[r2SCAN meta-GGA] AuAlSi2 [Imm2]: volume per atom = 19.9 A^3/atom
[r2SCAN+U] triclinic Au2ZrTiO5 [P1]: volume per atom = 13.8 A^3/atom
[r2SCAN meta-GGA] K2LiIrH6 [Fm-3m]: volume per atom = 12.0 A^3/atom
[r2SCAN+rVV10] tetragonal Au4BeCd3 [I4/mmm]: volume per atom = 18.4 A^3/atom
[r2SCAN meta-GGA] Au2RuMoO6 [P21/m]: volume per atom = 16.5 A^3/atom
[r2SCAN meta-GGA] Ti2Ga2N [P-3m1]: volume per atom = 13.9 A^3/atom
[r2SCAN meta-GGA] cubic Cu3V4O12 [Im-3]: volume per atom = 9.7 A^3/atom
[r2SCAN meta-GGA] BaGeAs2 [I-42d]: volume per atom = 28.5 A^3/atom
[r2SCAN meta-GGA] monoclinic V2NiCu [P21/m]: volume per atom = 12.1 A^3/atom
[r2SCAN meta-GGA] tetragonal zinc antimonate (ZnSb2O6) [P42/mnm]: volume per atom = 11.3 A^3/atom; vs measured: volume 11.19 Å³/atom (diffraction)
[r2SCAN+rVV10] FeCN2 [P63/mmc]: volume per atom = 10.1 A^3/atom; vs measured: volume 10.87 Å³/atom (293 K, diffraction)
[r2SCAN meta-GGA] Hf3MoN6 [Ia-3]: volume per atom = 12.2 A^3/atom
[r2SCAN meta-GGA] trigonal Au2Al3Si5 [P-3m1]: volume per atom = 19.5 A^3/atom
[r2SCAN meta-GGA] orthorhombic Cu3Sn [Cmcm]: volume per atom = 14.0 A^3/atom; vs measured: volume 14.29 Å³/atom (293 K, diffraction)
[r2SCAN meta-GGA] rhombohedral Co9Si [R-3m]: volume per atom = 10.9 A^3/atom
[r2SCAN+U] monoclinic Y2MgSiO6 [P21]: volume per atom = 12.3 A^3/atom